Calculated properties

Crystal & Symmetry & Case & Method & Remark & Result & experimental value \\
\hline
Ag$_4$SiO$_4$ & P4$_2$/n, tetragonal & substitutional Sb on the Si site, 1 in 4 & r2SCAN & - & calculated largest energy gap near the Fermi level 0.504 eV; calculated electronic gap between occupied and empty levels 0.000 eV & - \\
AuNa$_5$Br$_2$Cl$_2$ & C2/m, monoclinic & - & PBEsol & - & hole conductivity effective mass (directional harmonic mean) 1.234 mₑ; energy relative to the composition-weighted average of Na$_5$AuCl$_4$ and Na$_5$AuBr$_4$ in their C2/m forms 3.008 meV per atom & - \\
Ni$_3$Ca$_2$P$_4$ & P$\bar{4}$m2, tetragonal & - & OFR2 & - & mean density of states in a window of roughly ±0.4 eV centred on E$_F$ 0.505 states/eV per atom & - \\
SnPtLa & P31m, trigonal & substitutional In on the Sn site, 1 in 9 & r2SCAN & - & mean density of states in a window of roughly ±0.4 eV centred on E$_F$ 0.307 states/eV per atom & - \\
Al$_7$Ta$_6$ & - & thin (10$\bar{1}$1)-oriented layer, about 13 Å thick, with Ga for the outermost Al & HISS & - & mean density of states in a window of roughly ±0.2 eV centred on E$_F$ 0.428 states/eV per atom & - \\
Mo$_2$Ti$_5$C$_7$ & R$\bar{3}$m, rhombohedral & substitutional Si on the C site (site 4 of 4), 4.76% Si & HSE06 & - & mean density of states in a window of roughly ±0.4 eV centred on E$_F$ 0.227 states/eV per atom & - \\
alpha-PbO2-type SnO$_2$ & Pbcn, orthorhombic & substitutional Mn on the Sn site, 25% Mn & DD-RSH-CAM & - & calculated largest energy gap near the Fermi level 4.572 eV; calculated electronic gap between occupied and empty levels 4.572 eV; net μ$_{spin}$ per cell 3 Bohr magnetons; largest atomic spin magnetic moment 3.028 Bohr magnetons & SnO2 (Pbcn): band gap = 3.74 eV (film, optical transmission) \\
In$_2$PSb & P3m1, trigonal & neutral interstitial Sb, 36-atom cell, from the pure elements & AM05 & doubtful: it includes the strain energy of another functional's geometry & ΔE$_f$ 1.9 eV & - \\
Hf$_2$Se$_3$Te & P3m1, trigonal & substitutional P on the Te site (site 1 of 2), 1 in 8 & r2SCAN & - & mean density of states in a window of roughly ±0.4 eV centred on E$_F$ 0.126 states/eV per atom & - \\
SnGe2Se2Te & Cmc21 & (110) surface, 11.4 Å film & vdW-DF2 & - & E$_{vac}$ − E$_{CBM}$ 3.9 eV & - \\
ZnMgO$_2$ (100) surface & P$\bar{4}$m2, tetragonal & 8.1 Å film & PBEsol+D3(BJ) & - & IP 5.5 eV & - \\
InAl4Sb5 & I-4m2 & (100) surface, 4.4 Å film & rev-vdW-DF2 & doubtful: it includes the strain energy of another functional's geometry & surface energy 0.6 J m-2 & - \\
Ga$_3$Ni$_2$Ca$_3$ & P2$_1$/m, monoclinic & - & r2SCAN & - & a-axis length 4.091 Å; b-axis lattice constant 14.97 Å; cell length c 5.770 Å & - \\
WTl$_2$Cl$_4$Br$_2$ (110) surface & C2/m, monoclinic & 11.4 Å film & MS0 & - & mean density of states in a window of roughly ±0.2 eV centred on E$_F$ 1.173 states/eV per atom & - \\
LaIrSiN & P4/nmm & Pb substituting for Ir, 1 in 8 & r2SCAN+rVV10 & - & substitution energy E$_{sub}$ 5.0 eV & - \\
In$_2$NiY (001) surface & Cmcm, orthorhombic & 14.5 Å film & LDA & - & calculated E$_{gap}$ 0.0 eV & - \\
Rh6SnSb & Fm-3m & As substituting for Sn, 1 in 4 & r2SCAN+SOC & - & mean density of states in a window of roughly ±0.4 eV centred on E$_F$ 0.837 states/eV per atom & - \\
FeMn$_3$C$_4$ & Pmm2, orthorhombic & - & PBEsol & - & ΔE$_f$ 0.2 eV per atom & - \\
LaFI$_2$ & P6$_3$/mmc, hexagonal & - & rVV10 & - & calculated minimum direct energy gap 2.529 eV & - \\
Hf2TaSn2Se10 & C2/m & sheet, 1 layer & rVV10 & - & work function 5.6 eV & - \\
Ca2VIr3 & P63/mmc & (10-10) surface, 4.7 Å film & HSE06 & - & work function 2.9 eV & - \\
SnGe$_3$ & Pmm2, orthorhombic & - & r2SCAN+D3(BJ)-ATM & - & mean density of states in a window of roughly ±0.2 eV centred on E$_F$ 0.032 states/eV per atom & - \\
PtMoVTi (110) surface & F$\bar{4}$3m, cubic & 6.5 Å film & PET-MAD-S 1.6 (machine-learned potential) & - & surface energy 2.5 J m-2 & - \\
Fe12Co3Ni & Pm-3m & - & LDA & - & atomic volume 11 Å^3/atom & - \\